First-principles data

r2SCAN+rVV10 gives MgRh₃Be [Pm-3m, cubic] a volume of 14 Å³/atom.

r2SCAN meta-GGA predicts that TlTaF₈ [P-1, triclinic] has a volume of 18 Å³/atom.

r2SCAN+rVV10 gives BaAg₂Se₂ [I4/mmm, tetragonal] a volume of 25 Å³/atom.

r2SCAN+rVV10 gives CeThO₄ [R-3m, rhombohedral] a volume of 14 Å³/atom.

r2SCAN meta-GGA gives Pt₂Al₃ [P-3m1, trigonal] a volume of 16 Å³/atom.

r2SCAN+rVV10 gives Cu2GaAlTe4 [Pmn21] a volume of 27 Å³/atom.

r2SCAN+rVV10 predicts that AgCd [Pm-3m, cubic] has a volume of 18 Å³/atom. Experimentally, it has a volume of 18.46 Å³/atom (diffraction).

r2SCAN meta-GGA predicts that tetragonal potassium niobium oxide has a volume of 13 Å³/atom. As measured, KNbO3 (P4mm) has a volume of 12.98 Å³/atom (diffraction).

r2SCAN+rVV10 gives Hg₃Sc₂S₆ [R-3, rhombohedral] a volume of 26 Å³/atom.

r2SCAN+rVV10 gives LaMgPd [P-62m, hexagonal] a volume of 24 Å³/atom.

r2SCAN meta-GGA gives YMgPd2 [Fm-3m] a volume of 19 Å³/atom.

HSE06 hybrid DFT gives barium aluminum tantalate [P-3m1, trigonal] a volume of 13 Å³/atom.

r2SCAN meta-GGA gives Mo₈AlSi₁₅ [P4mm, tetragonal] a volume of 13 Å³/atom.

r2SCAN meta-GGA predicts that LiGaGe3P4 [P21/m] has a volume of 21 Å³/atom.

r2SCAN+rVV10 predicts that SrCu2SiS4 [I-42m] has a volume of 19 Å³/atom.

r2SCAN+U predicts that Ni3Mn3(AsO4)4 [R32] has a volume of 11 Å³/atom.

r2SCAN meta-GGA gives LaMoSbO₆ [P2₁/m, monoclinic] a volume of 17 Å³/atom.

r2SCAN meta-GGA gives Mn₃FeOs₄ [P4/mmm, tetragonal] a volume of 13 Å³/atom.

r2SCAN meta-GGA predicts that Li2SrGeS4 [I-42m] has a volume of 21 Å³/atom. In the lab, Li2SrGeS4 (I-42m) shows a volume of 20.73 Å³/atom (293 K, diffraction).

PBE0 predicts that Ba₃PbBi₄O₁₂ [P1, triclinic] has a volume of 16 Å³/atom.

r2SCAN meta-GGA predicts that palladium monoxide [Fm-3m, cubic] has a volume of 11 Å³/atom. In the lab, PdO (P42/mmc) shows a volume of 12.23 Å³/atom (diffraction).

r2SCAN meta-GGA predicts that TiFe₄₀Zn₇ [Cm, monoclinic] has a volume of 12 Å³/atom.

r2SCAN+rVV10 gives BaCdSiSe4 [Fdd2] a volume of 29 Å³/atom.

r2SCAN meta-GGA gives Ti₃Mo₃Re [Pnma, orthorhombic] a volume of 15 Å³/atom.